DFT results

| compound | space group | system | method | remark | result | experimental value |
|---|---|---|---|---|---|---|
| Li3PSSe3 | Cm | - | GGA-PBEsol | - | calculated band gap 2.02 eV | - |
| RbCuSe | P6_3/mmc | - | PET-OMat-S (machine-learned potential) | without LO-TO splitting | highest phonon wavenumber at q = 0 (without LO–TO splitting) 166 cm-1 | - |
| Ti6PdSb | Pm-3 | - | PBEsol+SOC | - | density of states N(E) averaged over approximately EF ± 0.2 eV 1.026 states/eV per atom | - |
| Li2Ba2ZrSe3S2 | C2/m | - | r²SCAN | - | ΔHf -1.93 eV per atom | - |
| silver aluminum disulfide | P4_2/m | - | PBEsol+D3(BJ) | doubtful: it relaxed to a cell whose proportions differ from the given one's by over 8% | calculated band gap 2.63 eV | AgAlS2 (I-42d): band gap = 3.13 eV (single crystal, room-temperature gap) |
| C3S2 | Cmce | at 1 GPa | HSE06+D3 | - | lattice parameter a 6.171 Å; b-axis lattice constant 5.132 Å; unit-cell edge length c 12.88 Å; mass density 1.631 g/cm³; average nearest-neighbor distance ⟨dNN⟩ 1.379 Å; minimum first-shell distance around S 1.541 Å | - |
| HfZrPt2Ga4 | Amm2 | - | GGA-PBEsol | - | density of states N(E) averaged over approximately EF ± 0.2 eV 0.385 states/eV per atom | - |
| H4NF | P-43m | sheared by +3% between the [110] and [001] axes | HSE06 | - | average nearest-neighbor distance ⟨dNN⟩ 1.154 Å; minimum first-shell distance around N 1.031 Å; longest N–neighbour distance in the first coordination sphere 1.038 Å | - |
| WRu2Ga | Fm-3m | - | HSE06 | doubtful: it includes the strain energy of another functional's geometry | ΔHf -0.23 eV per atom | - |
| Sc2O | I4_1/amd | - | r²SCAN | - | density of states N(E) averaged over approximately EF ± 0.2 eV 0.579 states/eV per atom; isotropically averaged Drude plasma energy 2.592 eV; free-carrier plasma energy in the ab plane 2.292 eV; bare c-axis plasma frequency ωp,c 3.108 eV; direction-averaged ρλ 25.75 10⁻¹⁶ Ω m²; basal-plane ρλ 29.39 10⁻¹⁶ Ω m² | - |
| Na3MnH6 | R-3 | - | r2SCAN+rVV10 | - | mean atomic volume 10.5 A^3/atom | - |
| LaPtSb | F-43m | - | HSE06 | - | calculated Eg^dir 0.812 eV | - |